compound & symmetry & theory & volume [Å³/atom] & experimental value \\
\hline
rhombohedral BiSbSe2Te & R-3m, No. 166 & SevenNet-l3i5+D3(BJ) (machine-learned potential) & 28.9 & - \\
AlB3P4 & P-43m & PET-OMat-S (machine-learned potential) & 14.0 & - \\
MoAu & R-3m & MACE-MPA-0 (machine-learned potential) & 17.1 & - \\
2H Cu3Al martensite & - & GGA-PBE & 12.5 & - \\
monoclinic Sn2GeSi3N8 & Pm, No. 6 & PET-OMat-S (machine-learned potential) & 12.8 & - \\
GeS & R3m & GGA-PBEsol & 19.2 & GeS (Pnma): volume 20.48 Å³/atom (diffraction) \\
tetragonal PdAu2 & I4/mmm, No. 139 & GGA-PBE & 17.0 & - \\
monoclinic Bi3SbSe3Te3 & Cm, No. 8 & GGA-PBEsol & 30.3 & - \\
trigonal Pb2SnS2Te & P3m1, No. 156 & GGA-PBE & 28.8 & - \\
monoclinic Al10InGaN12 & C2/m, No. 12 & SevenNet-l3i5 (machine-learned potential) & 8.9 & - \\
tetragonal GeScInSe4 & I-4m2, No. 119 & PET-OMAD-S (machine-learned potential) & 23.5 & - \\
InGa3Sb4 & P-43m & WC & 30.7 & - \\